Simulation summary

With r²SCAN, we obtain for orthorhombic CuNiFeGe2 in Pmma a volume per atom of 13.1 Å^3/atom.
With r2SCAN+rVV10, we obtain for tetragonal perovskite cesium lead iodide dibromide in P4/mbm a volume per atom of 41.5 Å^3/atom.
Calculations on tetragonal AlNi7As2Te2 in I4/mmm with r²SCAN yield a volume per atom of 15.2 Å^3/atom.
Calculations on tetragonal Au2Er5Sb in I4/mcm with r²SCAN yield a volume per atom of 25.4 Å^3/atom.
Calculations on cubic CoFe in Fd-3m with r²SCAN yield a volume per atom of 11.3 Å^3/atom. When CoFe (Pm-3m) is measured, the volume is 11.66 Å³/atom (diffraction).
With r²SCAN, we obtain for orthorhombic Zn3YCa in Cmcm a volume per atom of 22.2 Å^3/atom.
Calculations on triclinic diniobium pentoxide (Nb2O5) in P1 with r²SCAN yield a volume per atom of 14.2 Å^3/atom. Experimentally, Nb2O5 (C2/c) has a volume of 11.91 Å³/atom (diffraction).
With r2SCAN+rVV10, we obtain for CaCe2I6 in C2/m a volume per atom of 40.4 Å^3/atom.
Calculations on MnAu in P4/mmm with r²SCAN yield a volume per atom of 16.4 Å^3/atom.
With r²SCAN, we obtain for tetragonal Ag5Pd4 in I4/mmm a volume per atom of 16.1 Å^3/atom.
With r²SCAN, we obtain for rhombohedral Hf3CaNa2O8 in R3m a volume per atom of 14.0 Å^3/atom.
With r²SCAN, we obtain for orthorhombic GaAuAg14 in Amm2 a volume per atom of 17.2 Å^3/atom.
Calculations on trigonal BaK2O2 in P-3m1 with r2SCAN+rVV10 yield a volume per atom of 20.7 Å^3/atom.
With r²SCAN, we obtain for orthorhombic Sc4GeC2 in Cmcm a volume per atom of 16.3 Å^3/atom.
With r²SCAN, we obtain for Sr2AgIn2 in Amm2 a volume per atom of 30.2 Å^3/atom.
With r²SCAN, we obtain for monoclinic Zr2ON2 in C2 a volume per atom of 12.9 Å^3/atom.
Calculations on trigonal IrRhAlO6 in P-31c with r²SCAN yield a volume per atom of 9.8 Å^3/atom.
Calculations on hexagonal Mn3VNb2 in P63/mmc with r²SCAN yield a volume per atom of 14.6 Å^3/atom.
With r2SCAN+rVV10, we obtain for triclinic C12H17Cl3N2Pd in P-1 a volume per atom of 10.3 Å^3/atom.
Calculations on α-caesium chloride with r2SCAN+rVV10 yield a volume per atom of 34.1 Å^3/atom. In the lab, it shows a volume of 34.84 Å³/atom (diffraction).
With r²SCAN, we obtain for monoclinic NpPdHg2O6 in C2/m a volume per atom of 13.9 Å^3/atom.
With r2SCAN+rVV10, we obtain for monoclinic PdNb2Se4S2 in C2/m a volume per atom of 21.5 Å^3/atom.
With r2SCAN+U+rVV10, we obtain for monoclinic CrNa2Br4 in C2/m a volume per atom of 27.6 Å^3/atom.
With r²SCAN, we obtain for La8Zn in I4/mmm a volume per atom of 33.8 Å^3/atom.
Calculations on Cs2CdSiSe4 in Fddd with r2SCAN+rVV10 yield a volume per atom of 34.5 Å^3/atom.
With r²SCAN, we obtain for monoclinic RuBiSr2O6 in P21/c a volume per atom of 14.2 Å^3/atom.
Calculations on orthorhombic CuHfB in Cmcm with r²SCAN yield a volume per atom of 12.4 Å^3/atom.
With r²SCAN, we obtain for monoclinic Ba2RbP5O15 in Pc a volume per atom of 15.2 Å^3/atom. Experiment gives Ba2RbP5O15 (Pc) a volume of 14.94 Å³/atom (173 K, diffraction).
With r²SCAN, we obtain for trigonal Cu2YKP2 in P-3m1 a volume per atom of 20.1 Å^3/atom.
Calculations on Rb2EuBr4 in Pbam with r2SCAN+rVV10 yield a volume per atom of 37.9 Å^3/atom.
With r²SCAN, we obtain for hexagonal Cr2AsSe in P-6m2 a volume per atom of 18.0 Å^3/atom.
With r²SCAN, we obtain for tetragonal SnPt6Sc in P4/mmm a volume per atom of 16.0 Å^3/atom.